Computed values

PBEsol predicts that the (110) Ti$_{2}$AgCu surface [No. 99] (t$_{film}$ = 8.9 Å) has a density of states N(E) averaged over approximately E$_{F}$ ± 0.2 eV of 0.877 states/eV per atom.
PET-OMat-S+D3(BJ) (machine-learned potential) predicts that In$_{6}$Se$_{5}$S [No. 8] has an E$_{form}$ of -0.51 eV atom⁻¹.
PBE gives the (11$\bar{2}$0) MoRu surface [No. 187] (t$_{film}$ = 9.6 Å) a work function φ of 4.33 eV.
LDA predicts that a two-dimensional structure of SnPtS$_{2}$Se$_{2}$ [No. 12] (thickness of 2 layers) has a calculated minimum vertical band gap of 0.867 eV.
PBEsol gives the (11$\bar{2}$0) AuAgI$_{2}$ surface [No. 160] (t$_{film}$ = 4.6 Å) a γ$_{surf}$ of 0.09 J/m2.
r2SCAN gives a neutral oxygen vacancy (next to 4 La) in lanthanum stannate pyrochlore (pure-element reservoirs, 44-atom supercell) an energy of formation of 7.63 eV.
PBE0 gives MgZn2O3 [P3m1] a calculated width of the largest electronic gap close to E$_{F}$ of 3.635 eV and a calculated HOMO-LUMO gap of 3.635 eV. In experiments on MgZn2O3 (alloy, P63mc), the band gap is 3.99 eV (film, optical transmission).
PBE gives the (100) iridium oxide surface [No. 136] (t$_{film}$ = 6.7 Å) a work function φ of 6.17 eV.
PBE gives antimony at the germanium position (next to 3 Si and 1 Sn) in SnSi$_{2}$Ge$_{3}$ [No. 156] (x_Sb = 8.33%) a density of states N(E) averaged over approximately E$_{F}$ ± 0.4 eV of 0.162 states/eV per atom.
MACE-MPA-0 (machine-learned potential) gives neutral lithium in an interstitial position in AlBP$_{2}$ [No. 160] (pure-element reservoirs, 28-atom supercell) an energy of formation of -0.28 eV.
HSE06@PBE gives neutral hydrogen in an interstitial position in CdSnMoO$_{6}$ [No. 149] (27 atoms per supercell) a calculated width of the largest electronic gap close to E$_{F}$ of 3.143 eV, a calculated HOMO-LUMO gap of 0.635 eV, a total magnetic moment per cell of 0.984 Bohr magnetons and a highest spin moment of any atom of 0.303 Bohr magnetons.
LDA predicts that In$_{3}$Ga$_{2}$P$_{4}$As [No. 160] (remark: doubtful: it includes the strain energy of another functional's geometry) has an E$_{form}$ of -0.24 eV atom⁻¹.